PBE+U predicts that rhombohedral Mn4Fe3PbO12 in R-3, #148 has a maximum spin magnetic moment on a single atom of 4.260 Bohr magnetons.

When Cr2Te3 (P-31c) is measured, the ordered moment is 2.78 μB (for Cr, the largest of three Cr sites, by neutron scattering, on a single crystal). r²SCAN predicts that Cr2Te3 in R-3 has a maximum spin magnetic moment on a single atom of 2.930 Bohr magnetons.